First-principles data

Formula & Symmetry & System & Functional & Remark & Result & experimental value \\
\hline
Al1 B1 N2 & No. 156 & (0001)-plane biaxial strain: -3%, cell clamped out of plane & PBEsol & without LO-TO splitting & highest phonon wavenumber at q = 0 (without LO–TO splitting) 1183 cm^-1 & - \\
hexagonal NiTe & - & - & PBE & - & mean density of states in a window of roughly ±0.2 eV centred on E_F 0.590 states/eV per atom; mean Fermi speed 5.000 10⁵ m/s & - \\
Al7 Ni1 Pt2 Ru4 & No. 99 & [110] axis strained uniaxially by -1.2% & PBEsol & - & volume per atom 13.2 A^3/atom & - \\
Nb1 O3 Sr1 & No. 74 & - & PBEsol & - & volume per atom 12.9 A^3/atom & Nb1 O3 Sr1 (Pnma): volume 13.07 Å³/atom (diffraction) \\
Cd1 Se1 Te1 Zn1 & No. 25 & (100) in-plane biaxial strain of -2.4% & r2SCAN & - & lowest optical phonon frequency at Γ (imaginary shown as negative) 47.05 cm^-1 & - \\
HfTiZr2O8 & P-42m & -1.5% uniaxial strain along [001] & PBE & doubtful & effective mass of electrons 2.04 m_e & - \\
Bi2 Ga1 Sb1 Te6 & No. 8 & (100) in-plane biaxial strain of +1% & rev-vdW-DF2 & - & longest Bi bond length in the first coordination shell 3.302 Å; out-of-plane strain normal to (100) -1.229 % & - \\
Br2 H1 Na1 Zn1 & No. 47 & at 10 GPa & HSE06@PBE & - & calculated bandgap 2.48 eV & - \\